DFT results

crystal & space group & system & method & result & experiment \\
\hline
NbTa$_2$N$_3$ & R32 & - & MACE-MPA-0 (machine-learned potential) & cell volume per atom 11 Å³/atom & - \\
In2NSb & P-4m2 & - & TPSS & cell volume per atom 24 Å³/atom & - \\
rock-salt PbSe & Fm-3m & - & HSEsol & computed smallest direct gap 0.629 eV & smallest direct gap 0.29 eV (rocksalt, 300 K, direct) \\
V$_2$LuYO$_8$ & I$\bar{4}$m2 & - & PBEsol & transverse sound velocity v$_t$ of the polycrystalline aggregate 3.158 km s⁻¹; θ$_D$ from elastic constants 449.6 K & - \\
Ge2Si & I41/amd & +1% biaxial strain in the (001) plane & GFN1-xTB (tight binding) & computed smallest direct gap 0.322 eV & - \\
CsCl-type cobalt aluminide & - & under 12 GPa pressure & PBEsol & c$_{44}$ 182.1 GPa; Poisson's ratio (Hill) 0.257; polycrystalline longitudinal sound velocity 8.041 km s⁻¹; transverse sound velocity v$_t$ of the polycrystalline aggregate 4.596 km s⁻¹; θ$_D$ from elastic constants 691.4 K & CoAl (Pm-3m) at ambient pressure: Debye temperature 630 K (calorimetric, adiabatic low-temperature calorimetry) \\
Zr2N2S & P-3m1 & +2% biaxial strain in the (0001) plane & LDA & CBM effective mass 0.45 m0 & - \\
potassium vanadium trifluoride & Pm$\bar{3}$m & lattice parameters set to KMgF$_3$ values & PBEsol+U & net spin moment 0.6 μB per atom & - \\